{"formula": "ZnCoB", "sg": "#129", "xc": "LDA", "average volume per atom [Å3/atom]": 10}
{"formula": "wurtzite indium monophosphide", "sg": "#186", "case": "(10-10) in-plane biaxial strain of -1.5%", "xc": "Vashishta (force field)", "average volume per atom [Å3/atom]": 25, "experiment": "unstrained InP (F-43m): volume = 25.27 Å³/atom (diffraction)"}
{"formula": "BaSnSSe", "sg": "#25", "xc": "GGA-PBEsol", "average volume per atom [Å3/atom]": 31}
{"formula": "Au3Ag2", "sg": "#12", "case": "at 2 GPa", "xc": "WC", "average volume per atom [Å3/atom]": 17}
{"formula": "ordered LaAl0.25Ga0.75", "sg": "#8", "xc": "r²SCAN", "average volume per atom [Å3/atom]": 28}
{"formula": "TaCo3Zn2", "sg": "P4/mmm", "xc": "PET-OMat-S (machine-learned potential)", "average volume per atom [Å3/atom]": 13}
{"formula": "LaPdMnGe2", "sg": "#119", "case": "at 20 GPa", "xc": "LDA", "remark": "doubtful", "average volume per atom [Å3/atom]": 16}
{"formula": "2H-stannic sulfide", "case": "ε_[1-100] = -1%, uniaxial", "xc": "r²SCAN+D3(BJ)", "average volume per atom [Å3/atom]": 23}
{"formula": "KBa2SbO", "sg": "#123", "xc": "r²SCAN", "average volume per atom [Å3/atom]": 31}
{"formula": "C5H3ClN2O2", "sg": "#1", "xc": "rVV10", "average volume per atom [Å3/atom]": 11, "experiment": "volume = 11.50 Å³/atom (100 K, diffraction)"}
{"formula": "SnGe5N8", "sg": "F-43m", "case": "-1.6% biaxial strain in the (001) plane", "xc": "r²SCAN+SOC", "average volume per atom [Å3/atom]": 10}
{"formula": "ordered Ra2SrSe1.5S1.5", "sg": "#5", "xc": "PET-MAD-S 1.6+D3(BJ) (machine-learned potential)", "average volume per atom [Å3/atom]": 34}
{"formula": "KYS2", "sg": "R-3m", "case": "+2% biaxial strain in the (11-20) plane", "xc": "GGA-PBEsol", "average volume per atom [Å3/atom]": 26, "experiment": "unstrained KYS2 (R-3m): volume = 25.54 Å³/atom (293 K, diffraction)"}
{"formula": "ordered Hf0.5Zr0.5S2", "sg": "#10", "case": "(001) in-plane biaxial strain of -2.4%", "xc": "rev-vdW-DF2", "average volume per atom [Å3/atom]": 21}
{"formula": "KCaI2Br", "sg": "#1", "xc": "GGA-PBEsol", "average volume per atom [Å3/atom]": 41}
{"formula": "PbSnTe2", "sg": "R3m", "xc": "SevenNet-0 (machine-learned potential)", "average volume per atom [Å3/atom]": 35}